Crystal; Space group; Case; Functional; Remark; Volume [Å³/atom]; measured
Sn4SSe7; P3m1; -; rev-vdW-DF2; -; 25.8; -
BaI3K; P4/mbm; -; PW91; -; 55.5; -
1T-Se2Ti; P-3m1; -; optB88-vdW; -; 22.7; volume = 21.80 Å³/atom (diffraction)
Rb2PbSnI6; P4/mmm; -; PBE; -; 50.9; -
H2O; P42nm; -; LDA; -; 5.2; H2O (R-3): volume = 8.45 Å³/atom (diffraction)
AuBiSeTe; P3m1; at 2 GPa; MACE-MPA-0 (machine-learned potential); -; 30.6; -
ZnMnTe2; P-3m1; -; LDA; not the ground state; 22.5; -
MoGe2; Pnma; -; PBE; -; 16.0; volume = 15.65 Å³/atom (diffraction)